Simulation summary

hafnium tantalum carbide (HfTa3C2) [C2/m] was studied in rev-vdW-DF2, where its average volume per atom equals 14 Å³/atom. Within HSE06+D3, carbon ditelluride (CTe2) [R-3c] (at 1 GPa) is found to have an average volume per atom of 33 Å³/atom. Within MEAM (force field), the Mo-Pt compound MoPt2 [Immm] (at 8 GPa) is found to have an average volume per atom of 14 Å³/atom. Experimentally, MoPt2 (Immm) at ambient pressure has a volume of 15.06 Å³/atom (diffraction). Zn2Ba2PAsO [Cm] was studied in SevenNet-0+D3(BJ) (machine-learned potential), where its average volume per atom equals 22 Å³/atom.